Calculated properties

ZrSnSi2O8 in I-4, No. 82 (biaxially strained by +3% in the (001) plane) was studied in SevenNet-0 (machine-learned potential), where its volume equals 10.4 Å³/atom. In3Te4 in R-3m, No. 166 (ε = +3% along [0001], all other strain components zero) was studied in rVV10, where its density of states within about 0.2 eV of the Fermi level equals 0.246 states/eV per atom, its energy relative to the unstrained cell equals 3.371 meV/atom and its uniaxial stress, positive in tension equals 1.030 GPa. SrCuH4 in I4/mcm, No. 140 was studied in SevenNet-0 (machine-learned potential), where its formation energy equals -0.13 eV/atom. Within OFR2, Nb6FeSb2 in P-62m (on the lattice of Nb6FeBi2) is found to have a density of states within about 0.2 eV of the Fermi level of 0.735 states/eV per atom. ruthenocene (C10H10Ru) (+4.5% [100]/[001] shear strain) was studied in TASK, where its mean electron effective mass equals 2.08 m_e. Within DFT (r2SCAN), Cd2GeSiN4 in I-4 is found to have a volume of 12.5 Å³/atom. Mg2Y3In in P-3m1 was studied in HSE12s, where its calculated band gap equals 0.00 eV. Within hybrid DFT (HSE06), PbAs in C2/m, No. 12 is found to have a calculated band gap of 0.00 eV. ZrHf2S in Cmcm was studied in DFT (PBEsol), where its lowest optical phonon at the zone centre (negative if imaginary) equals 72.70 cm⁻¹. In the lab, FeGe2 (I4/mcm) shows an ordered moment of 1.2 μB (tetragonal Al2Cu type, for Fe). FeGe2 in I4/mcm, No. 140 was studied in DFT (r2SCAN), where its spin polarisation near the Fermi level equals -8.19 % and its largest spin moment on one atom equals 1.965 μB. Experimentally, unstrained PbS (cubic, Fm-3m) has a density of 7.61 g/cm³. PbS in P63mc (-2% biaxial strain in the (0001) plane) was studied in r2SCAN+rVV10, where its lattice constant a equals 3.899 Å, its lattice constant c equals 17.77 Å, its density equals 6.792 g/cm³, its mean distance to the nearest neighbour equals 2.667 Å, its shortest distance from Pb to its first shell of neighbours equals 2.667 Å and its longest distance from Pb to its first shell of neighbours equals 2.667 Å. Co3SiGe2 in P-3m1, No. 164 was studied in WC, where its density of states within about 0.2 eV of the Fermi level equals 0.893 states/eV per atom, its spin polarisation near the Fermi level equals -55.65 % and its largest spin moment on one atom equals 0.585 μB. Within rev-vdW-DF2, WOCl2 in C2/m, No. 12 (at 6 GPa) is found to have a density of states within about 0.2 eV of the Fermi level of 0.238 states/eV per atom. In experiments on unstrained BeO (P63mc), the band gap is 10.6 eV. Within DFT-LDA, BeO in P4_2/mnm, No. 136 (biaxially strained by +1% in the (100) plane) is found to have a calculated band gap of 7.08 eV. Within DFT (PBEsol), BeCdSeTe in P3m1, No. 156 (remark: doubtful) is found to have a static dielectric constant of 9.6. NbAu2Co in P4/mmm was studied in SevenNet-0 (machine-learned potential) (remark: doubtful: it relaxed to a cell whose proportions differ from the given one's by over 8%), where its bulk modulus equals 208 GPa. Within DFT (r2SCAN), Al6C3N2 in R-3m, No. 166 is found to have a formation energy of -0.70 eV/atom. Within DFT (PBEsol), Mo2Al3 in I4/mmm, No. 139 (remark: without LO-TO splitting) is found to have a highest zone-center phonon frequency of 348 cm-1. MgGa2SiN4 in I-42m, No. 121 was studied in WC, where its calculated smallest direct gap equals 3.058 eV. Within WC, YNiAu4 in F-43m, No. 216 is found to have a formation energy of -0.15 eV/atom. Within SCAN, HgMgSeTe in Pmn2_1, No. 31 is found to have a volume of 30.2 Å³/atom. Ta2MnIn in P4/mmm was studied in PET-OMat-S (machine-learned potential), where its lowest optical phonon at the zone centre (negative if imaginary) equals 68.94 cm⁻¹. In the lab, OsO4 (C2) shows a volume of 16.43 Å³/atom (diffraction). Within rev-vdW-DF2, OsO4 in I-42m, No. 121 is found to have a volume of 16.1 Å³/atom. Within DFT (PBEsol), CdHg5SSe5 in P3m1 is found to have a bulk modulus of 52 GPa. MgCdSn2Sb4 in I-4, No. 82 was studied in HISS, where its calculated band gap equals 0.94 eV. Within PBEsol+SOC, Rb4RuO4 in C2/m, No. 12 is found to have a largest spin moment on one atom of 1.235 μB and a largest orbital moment on one atom, in size of 0.031 μB. Within HSE06+D3(BJ), Sn2SSe3 in Cm (Cm order with 46% unlike pairs) is found to have a calculated band gap of 2.41 eV. Within rev-vdW-DF2, Ta2MoS4Se2 in P-6m2, No. 187 (under biaxial strain of +3% in the (0001) plane, other dimensions fixed) is found to have a density of states within about 0.2 eV of the Fermi level of 0.628 states/eV per atom, an energy relative to the unstrained cell of 24.42 meV/atom and a mean in-plane stress, positive in tension of 6.329 GPa. IrGe4 in P3121 (-4.5% biaxial strain in the (0001) plane) was studied in DFT (r2SCAN), where its strain normal to the (0001) plane equals 2.948 %. In the lab, Fe (Im-3m) shows a volume of 11.64 Å³/atom (10 K, diffraction). Fe in Fm-3m, No. 225 (parallel magnetic moments) was studied in MS-B86bl (remark: doubtful), where its volume equals 10.4 Å³/atom. Ag12In3Bi in Im-3m was studied in PET-OMAD-S (machine-learned potential), where its volume equals 18.2 Å³/atom. Within DFT (r2SCAN), MgSnBi2 in I-42d, No. 122 (at 3 GPa) is found to have a change in volume of -7.143 %.